Simulation summary

Q: What does optB88-vdW give for the (110) AuMoTi₂ surface in Fm3̄m, #225 (thickness t = 11.1 Å)?
A: The near-Fermi-level density of states (DOS, window half-width ≈ 0.2 eV) is 0.870 states/eV per atom.

Task: estimate the optPBE-vdW result for the (110) TaTi₈ surface in I4/mmm, #139 (thickness t = 18.4 Å).
Answer: vacuum work function 4.31 eV

Q: What does HSEsol give for Ir₄PdTi₁₁ in C2, #5 (intermediate pair) (remark: doubtful: it includes the strain energy of another functional's geometry)?
A: The pairwise interaction energy ΔE_int (positive = repulsive) is 0.102 eV.

Q: What does r2SCAN give for a neutral antimony monovacancy in ZnRhSb in F4̄3m, #216 (supercell of 24 atoms)?
A: The near-Fermi-level density of states (DOS, window half-width ≈ 0.4 eV) is 0.505 states/eV per atom.

Task: estimate the r2SCAN result for the (101̄0) PtPdSb₂ surface in P3̄m1, #164 (thickness t = 3.6 Å).
Answer: near-Fermi-level density of states (DOS, window half-width ≈ 0.2 eV) 0.855 states/eV per atom

Task: estimate the HSE06 result for a neutral Nb-on-Ti antisite in Ti2NbPd in P4/mmm (32-atom cell, from the pure elements) (remark: doubtful: it includes the strain energy of another functional's geometry).
Answer: formation enthalpy 0.27 eV

Q: What does HSE06 give for the (101̄1) CoIr₂Ti₄ surface in R3̄m, #166 (thickness t = 10.9 Å) (remark: doubtful: the run may have ended in a false, metastable or unconverged electronic or spin state)?
A: The near-Fermi-level density of states (DOS, window half-width ≈ 0.2 eV) is 0.449 states/eV per atom, the spin polarization near E_F is 2.33 % and the largest on-site spin moment is 1.853 μ_B.

Task: estimate the PBEsol result for a neutral silver monovacancy (5-fold site) in Sn₄Ag₃AuBa₂ in P4̄m2, #115 (supercell of 30 atoms) (remark: doubtful: it relaxed to a cell whose proportions differ from the given one's by over 8%).
Answer: near-Fermi-level density of states (DOS, window half-width ≈ 0.4 eV) 0.503 states/eV per atom

Task: estimate the PET-OMat-S (machine-learned potential) result for aluminum incorporated on the zinc sublattice in ZnCu₃ in P6₃/mmc, #194 (site fraction 1/6).
Answer: ΔE_sub -0.50 eV

Task: estimate the PBEsol result for magnesium incorporated on the silver sublattice in Zn₂AgSc in F4̄3m, #216 (site fraction 1/8).
Answer: near-Fermi-level density of states (DOS, window half-width ≈ 0.4 eV) 0.390 states/eV per atom

Q: What does r2SCAN give for the (101) Rh₄Sc₅La surface in P4/mmm, #123 (thickness t = 12.6 Å)?
A: The computed band gap E_g is 0.00 eV.

Task: estimate the PBEsol result for MgSr₈Ba₂ in C2/m, #12.
Answer: frequency of the lowest Γ-point optical mode (negative values denote imaginary frequencies) 37.71 1/cm

Task: estimate the r2SCAN result for RuCaBa₂O₆ in Fm3̄m, #225 (remark: not the ground state).
Answer: a-axis lattice constant 8.343 angstrom, ρ 5.853 g cm⁻³, average nearest-neighbor distance 2.156 angstrom and minimum interatomic distance 1.913 angstrom

Q: What does HSE06 give for tantalum incorporated on the cadmium sublattice in stannite CdCu₂SiTe₄ (dopant: Ta, 12.5%)?
A: The computed widest band gap in the vicinity of the Fermi level is 0.810 eV and the computed occupied-unoccupied gap is 0.000 eV.

Task: estimate the r2SCAN+SOC result for Ga₂Ir₄Ca₄SiGe in I4mm, #107.
Answer: ΔE_f -0.74 eV/atom

Task: estimate the HSE06 result for silicon incorporated on the arsenic sublattice in rocksalt InAs in Fm3̄m, #225 (dopant: Si, 6.25%).
Answer: near-Fermi-level density of states (DOS, window half-width ≈ 0.4 eV) 0.463 states/eV per atom

Task: estimate the MACE-MPA-0 (machine-learned potential) result for a neutral strontium monovacancy in Pd₆Sr₂BSi in C2/m, #12 (30-atom cell, μ_i = μ_i(pure element)).
Answer: formation enthalpy 3.29 eV

Task: estimate the TM result for the (11-20) surface of KNaPH in P3m1 (7.4 Å film).
Answer: E_vac − E_CBM 2.24 eV

Q: What does PBEsol give for a neutral gallium monovacancy (site 3 of 3) in Ga₃In₂AsSb₄ in Cm, #8 (supercell of 30 atoms) (remark: doubtful: the moment doesn't fit the electron count, so bands are partly filled on this k-mesh)?
A: The M_tot per cell is 0.556 μ_B and the largest on-site spin moment is 0.070 μ_B.

Task: estimate the PET-OMat-S (machine-learned potential) result for Cr₂As in P4/nmm, #129.
Answer: V/N 13.3 A^3/atom
As measured, it has a volume of 13.64 Å³/atom (diffraction).

Q: What does rSCAN give for neutral tin on the platinum site (11-fold site) in SnAlPt₅ in P4/mmm, #123 (supercell of 28 atoms)?
A: The near-Fermi-level density of states (DOS, window half-width ≈ 0.4 eV) is 0.246 states/eV per atom.

Q: What does BEEF-vdW give for a neutral bismuth monovacancy in Bi₃Sc₈AsTe₄ in R3̄m, #166 (supercell of 32 atoms)?
A: The near-Fermi-level density of states (DOS, window half-width ≈ 0.4 eV) is 0.658 states/eV per atom.

Q: What does r2SCAN+D3(BJ)-ATM+SOC give for the (112̄0) Pt₂YBaP₂ surface in P3̄m1, #164 (thickness t = 8.2 Å) (remark: doubtful)?
A: The near-Fermi-level density of states (DOS, window half-width ≈ 0.2 eV) is 0.661 states/eV per atom.

Task: estimate the HSE12s+SOC result for a (100) film of La2Ru2Ga2C (about 13 Å thick (on the ordered crystal's own axes), with Al for the outermost Ga).
Answer: vacuum work function 3.65 eV

Task: estimate the PBEsol result for PtCoFe₆ in I4/mmm, #139.
Answer: a-axis lattice constant 5.757 angstrom and lattice constant c 5.727 angstrom

Q: What does vdW-DF-C09 give for Ni₅Co₃Ru₂ in P3m1, #156 (remark: doubtful: it includes the strain energy of another functional's geometry)?
A: The ΔE_f is 0.10 eV/atom.

Q: What does r2SCAN0 give for arsenic incorporated on the phosphorus sublattice (site 2 of 5) in SbP₅ in Cm, #8 (site fraction 1/30) (remark: doubtful)?
A: The computed widest band gap in the vicinity of the Fermi level is 0.533 eV and the computed occupied-unoccupied gap is 0.533 eV.

Q: What does r2SCAN give for the (001) surface of NaIn2I3 in Immm (7.2 Å film)?
A: The E_vac − E_CBM is 3.45 eV.

Q: What does LDA give for Ag₃Y₅Ca in Amm2, #38 (remark: doubtful: it includes the strain energy of another functional's geometry)?
A: The excess enthalpy over a mechanical mixture of P6̄2m Ca₂Ag and P6̄2m Y₂Ag is 25.22 meV atom⁻¹.

Task: estimate the PET-OMat-S (machine-learned potential) result for Co₄TaHf₂Ge₂Si₂ in Imm2, #44.
Answer: shear sound speed (polycrystalline) 3.170 km s⁻¹ and Debye temperature from elastic constants 435.0 K

Q: What does PBEsol give for the (110) surface of EuTiO3Cl in C2/m (10.7 Å film)?
A: The average nearest-neighbor distance is 2.056 angstrom, the slab thickness between the outermost nuclei is 10.20 angstrom and the minimum interatomic distance is 1.739 angstrom.

Task: estimate the PBEsol result for the (10-10) surface of Rb2LiCrI6 in P-3m1 (6.8 Å film).
Answer: largest on-site spin moment 3.034 μ_B